DFT results

compound & symmetry & system & method & result & measured \\
\hline
Be$_3$MgTe$_4$ & Pmn2$_1$ & - & r2SCAN+rVV10 & effective hole mass m$_h$* along the direction of largest mass 1.09 m₀; splitting between the top two valence bands at the VBM 0.05 eV; smallest separation ΔE$_{min}$ to the next band for near-edge hole states 0.00 eV; abs(E$_v$↑ − E$_v$↓) 0.00 eV & - \\
Sc5In7Sn8 & I4/m & - & r²SCAN & magnetization M 0.00 μ_B/atom & - \\
BiPb$_2$NaSe$_4$ & C2/m & neutral lead monovacancy, Pb-rich growth conditions & r2SCAN+rVV10 & energy of formation 2.50 eV & - \\
Al$_2$Be$_3$P$_4$ & I-42m & - & r²SCAN & volume per atom 16.3 Å³/atom & - \\
SrCaSeS & R3m & - & HSE06 & theoretical lowest direct bandgap 3.85 eV; theoretical band-gap energy (incl. SOC) 2.99 eV & - \\
AlGaSiS$_4$ & I222 & - & r²SCAN & calculated density 2.52 g/cc; cohesive energy per atom 4.09 eV/atom & - \\
(1 1 1)-oriented antifluorite dimagnesium silicide surface & - & - & r²SCAN & ionization potential 3.36 eV & - \\
Na2TiGeO5 & P4/nmm & - & HSE06 & theoretical bandgap 5.33 eV & - \\
Bi2AuTe5 & R-3m & - & r2SCAN+rVV10 & modulus of rigidity (G) 19 GPa; Young's modulus (Y) 50 GPa & - \\
Zr$_2$Tl$_2$O$_7$ & Fd-3m & - & HSE06 & theoretical lowest direct bandgap 0.64 eV; theoretical band-gap energy (incl. SOC) 0.42 eV & - \\
Hf5C3N2 & R-3m & - & r²SCAN & theoretical bandgap 0.00 eV & - \\
SrIn2S4 & Cccm & - & r2SCAN+rVV10 & volume per atom 25.6 Å³/atom & SrIn2S4 (Fddd): volume 25.66 Å³/atom (diffraction) \\